compound & space group & functional & remark & result & lab value \\
\hline
calcite-type nickelous carbonate & - & B3LYP & - & calculated smallest direct band-gap energy E_g,dir 5.19 eV; mass per unit volume 4.25 g/cm³; energy relative to the most stable decomposition products -104 meV per atom & density = 4.39 g/cm³ (calcite type) \\
GaAl2N3 & #8 & HSE06 & - & calculated smallest direct band-gap energy E_g,dir 4.71 eV; mass per unit volume 4.28 g/cm³; energy relative to the most stable decomposition products 6 meV per atom & GaAl2N3 (alloy, P63mc): band gap = 4.87 eV (film, optical transmittance and reflectance) \\
BaTa2O6 (barium metatantalate) & #162 & HSE06 & - & calculated smallest direct band-gap energy E_g,dir 6.13 eV; calculated E_g^SOC 5.92 eV & BaTa2O6 (orthorhombic): band gap = 4.1 eV; BaTa2O6 (tetragonal, P4/mbm): band gap = 3.8 eV \\
Cs2CrO4 (dicesium chromate) & #62 & HSE06 & - & calculated smallest direct band-gap energy E_g,dir 4.68 eV & - \\
Y3IrO7 & #63 & HSE06 & - & calculated smallest direct band-gap energy E_g,dir 1.73 eV & - \\
Bi2O2(SO3) & #1 & r2SCANh & - & calculated smallest direct band-gap energy E_g,dir 3.84 eV; calculated E_g^SOC 2.56 eV; mass per unit volume 7.60 g/cm³; energy relative to the most stable decomposition products 106 meV per atom & - \\
Sr3(BO3)2 (strontium orthoborate) & #167 & HSE06 & - & calculated smallest direct band-gap energy E_g,dir 6.31 eV & - \\
Ca2Sn3O8 & C2/m & HSE06 & - & calculated smallest direct band-gap energy E_g,dir 4.65 eV; calculated E_g^SOC 4.37 eV; mass per unit volume 5.21 g/cm³; energy relative to the most stable decomposition products -3 meV per atom & - \\
Ta3NbS6 & #182 & HSE06 & - & calculated smallest direct band-gap energy E_g,dir 0.65 eV & - \\
InGa3N4 & I-42m & HSE06 & - & calculated smallest direct band-gap energy E_g,dir 2.17 eV; mass per unit volume 6.42 g/cm³ & In0.25Ga0.75N (alloy, wurtzite, P63mc): band gap = 2.71 eV (film, spectroscopic ellipsometry) \\
CsDyBeTe3 & Cmcm & HSE06 & 4f levels left out & calculated smallest direct band-gap energy E_g,dir 2.06 eV; calculated E_g^SOC 1.73 eV & - \\
MgZn3Te4 & #121 & r2SCAN+rVV10 & - & calculated smallest direct band-gap energy E_g,dir 2.01 eV & MgZn3Te4 (alloy, F-43m): band gap = 2.4 eV (UV-vis-NIR transmittance) \\
Mg3Hg2Se5 & #119 & r2SCAN+rVV10 & - & calculated smallest direct band-gap energy E_g,dir 0.96 eV & - \\
kesterite Ag2ZnGeS4 & - & HSE06+D3 & - & calculated smallest direct band-gap energy E_g,dir 2.28 eV; calculated E_g^SOC 2.27 eV; mass per unit volume 4.80 g/cm³; energy relative to the most stable decomposition products -18 meV per atom & Ag2ZnGeS4 (tetragonal): density = 4.6799 g/cm³ (calculated from X-ray cell); Ag2ZnGeS4 (tetragonal, I-42m): band gap = 2.5 eV \\
Sm2(CN2)3 & #12 & HSE06 & 4f levels left out & calculated smallest direct band-gap energy E_g,dir 3.72 eV & - \\
BiBr2Cl & #12 & HSE06+D3 & - & calculated smallest direct band-gap energy E_g,dir 3.70 eV; mass per unit volume 5.07 g/cm³; energy relative to the most stable decomposition products 16 meV per atom & - \\
Ba3WO6 & Fm-3m & HSE06 & - & calculated smallest direct band-gap energy E_g,dir 4.16 eV; mass per unit volume 6.67 g/cm³; energy relative to the most stable decomposition products 102 meV per atom & - \\
GaAl2P3 & Cc & HSE06 & - & calculated smallest direct band-gap energy E_g,dir 2.63 eV & - \\
Mg3SeS2 & #9 & HSE06 & - & calculated smallest direct band-gap energy E_g,dir 4.14 eV & - \\
Tl6TeO6 & #148 & r2SCAN+U & - & calculated smallest direct band-gap energy E_g,dir 2.16 eV & - \\
Rb3GdBr6 & C2 & HSE06 & - & calculated smallest direct band-gap energy E_g,dir 5.63 eV & - \\
HgBeSe2 & #122 & HSE06 & - & calculated smallest direct band-gap energy E_g,dir 1.90 eV & - \\
famatinite-type InGa3P4 & - & HSE06 & - & calculated smallest direct band-gap energy E_g,dir 2.23 eV & - \\
defect chalcopyrite zinc gallium telluride & #82 & HSE06 & - & calculated smallest direct band-gap energy E_g,dir 1.99 eV & band gap = 1.35 eV (defect chalcopyrite, 298 K) \\
BiScO3 & R3c & HSE06 & - & calculated smallest direct band-gap energy E_g,dir 4.36 eV & - \\
SrCuScSe3 & #63 & HSE06 & - & calculated smallest direct band-gap energy E_g,dir 1.82 eV & - \\
CuBTeSe & #9 & HSE06 & - & calculated smallest direct band-gap energy E_g,dir 1.97 eV; calculated E_g^SOC 1.89 eV & - \\
Hf3O3N2 & #63 & HSE06 & - & calculated smallest direct band-gap energy E_g,dir 4.74 eV & - \\
BaCu2O2 & I41/amd & HSE06 & - & calculated smallest direct band-gap energy E_g,dir 2.59 eV & - \\
Cd3SiO5 (cadmium oxyorthosilicate) & #129 & HSE06 & - & calculated smallest direct band-gap energy E_g,dir 2.52 eV; calculated E_g^SOC 2.51 eV & - \\
CIF3 & Cmce & HSE06+D3 & - & calculated smallest direct band-gap energy E_g,dir 4.92 eV; mass per unit volume 3.10 g/cm³; energy relative to the most stable decomposition products 209 meV per atom & - \\
CdZn4O5 & #36 & HSE06 & - & calculated smallest direct band-gap energy E_g,dir 2.10 eV & - \\